Computed values

formula & symmetry & case & theory & remark & highest-frequency Γ mode without LO–TO splitting [cm-1] & experiment \\
\hline
zinc-blende GaSb & F-43m & on the lattice of AlSb & r2SCAN & without LO-TO splitting & 217 & GaSb (F-43m): highest zone-centre phonon = 226 cm⁻¹ (by Raman scattering, on a bulk sample) \\
PbSc2B2S7 & R32 & - & MACE-MPA-0 (machine-learned potential) & without LO-TO splitting & 771 & - \\